{"compound": "bixbyite In2O3", "space_group": "Ia-3", "method": "MACE-MPA-0 (a learned potential that was trained on PBE), at its own relaxed structure and not DFT's", "formation energy [eV/atom]": -1.53, "lab value": "formation enthalpy -930.9 kJ/mol (298 K)"}
{"compound": "tetragonal WSi2", "space_group": "I4/mmm", "system": "on the r2SCAN structure", "method": "RPA", "formation energy [eV/atom]": -0.29, "lab value": "formation enthalpy -22 kcal/mol (C11 tetragonal)"}
{"compound": "α-CaB4O7", "method": "r2SCANh", "formation energy [eV/atom]": -2.83, "lab value": "formation enthalpy -798.8 kcal/mol, or -2.887 eV/atom (single crystal, 298 K)"}
{"compound": "AuTeI", "space_group": "P2_1/c", "method": "RPBE", "remark": "it relaxed far from the starting structure", "formation energy [eV/atom]": -0.17}
{"compound": "rocksalt ZrN", "space_group": "Fm-3m", "method": "MS2", "formation energy [eV/atom]": -1.86, "lab value": "formation enthalpy -87 kcal/mol (298 K)"}
{"compound": "FeSi2", "space_group": "Cmce", "method": "HSE06", "formation energy [eV/atom]": -0.07, "lab value": "formation enthalpy -19.4 kcal/mol (β-lebeauite, 298 K)"}
{"compound": "tetragonal Nb5Ge3", "method": "r2SCANh", "formation energy [eV/atom]": -0.59}
{"compound": "SbF3", "space_group": "Ama2", "method": "r2SCAN+D3", "formation energy [eV/atom]": -2.49, "lab value": "formation enthalpy -915.5 kJ/mol, or -2.372 eV/atom (orthorhombic, 298 K)"}
{"compound": "wurtzite ZnS", "space_group": "P63mc", "method": "vdW-DF-cx", "formation energy [eV/atom]": -0.83, "lab value": "ZnS (β, F-43m): formation enthalpy -203 kJ/mol, or -1.05 eV/atom"}
{"compound": "zincblende BeTe", "method": "revPBE", "formation energy [eV/atom]": -0.37}
{"compound": "SnCu2Tl2S4", "space_group": "Ibam", "method": "MS2", "formation energy [eV/atom]": -0.28}
{"compound": "AgGdGe", "space_group": "P-62m", "method": "rev-vdW-DF2", "formation energy [eV/atom]": -0.68}
{"compound": "inverse spinel Fe2MgO4", "space_group": "Imma", "method": "PBEsol", "formation energy [eV/atom]": -1.73, "lab value": "Fe2MgO4 (alloy, Fd-3m): formation enthalpy -1441 kJ/mol (298.15 K, assessed experimental thermochemistry)"}
{"compound": "3R-ZrCl2", "space_group": "R3m", "method": "PBEsol", "formation energy [eV/atom]": -1.81, "lab value": "ZrCl2 (phase not stated): formation enthalpy -502 kJ/mol, or -1.734 eV/atom (298.15 K)"}
{"compound": "Ga3Co", "space_group": "P4_2/mnm", "method": "vdW-DF-cx", "formation energy [eV/atom]": -0.27, "lab value": "formation enthalpy -117.6 kJ/mol (powder, 298 K, direct synthesis calorimetry)"}
{"compound": "Co3CeB2", "space_group": "P6/mmm", "method": "PBE", "formation energy [eV/atom]": -0.49}
{"compound": "antifluorite Rb2O", "space_group": "Fm-3m", "system": "on the r2SCAN+rVV10 structure", "method": "RPA", "formation energy [eV/atom]": -1.13, "lab value": "formation enthalpy -78.9 kcal/mol (marked doubtful in source)"}
{"compound": "chalcopyrite AlCuSe2", "method": "optB88-vdW", "formation energy [eV/atom]": -0.68}
{"compound": "α-Al2SrO4", "method": "r2SCAN0", "formation energy [eV/atom]": -3.38, "lab value": "formation enthalpy -2338.9 kJ/mol (α, 298 K)"}
{"compound": "K2MgC2O6", "space_group": "R-3m", "method": "optB88-vdW", "formation energy [eV/atom]": -2.10}
{"compound": "distorted-rutile NbO2", "space_group": "I4_1/a", "method": "r2SCAN+rVV10", "formation energy [eV/atom]": -2.83, "lab value": "formation enthalpy -799 kJ/mol, or -2.76 eV/atom (298 K)"}
{"compound": "kagome Sn2Fe3", "method": "r²SCAN", "formation energy [eV/atom]": 0.07}
{"compound": "cubic Hf3N4", "method": "OFR2", "formation energy [eV/atom]": -1.76}
{"compound": "rocksalt NaF", "space_group": "Fm-3m", "method": "r2SCANh", "formation energy [eV/atom]": -2.97, "lab value": "formation enthalpy -574 kJ/mol (298 K)"}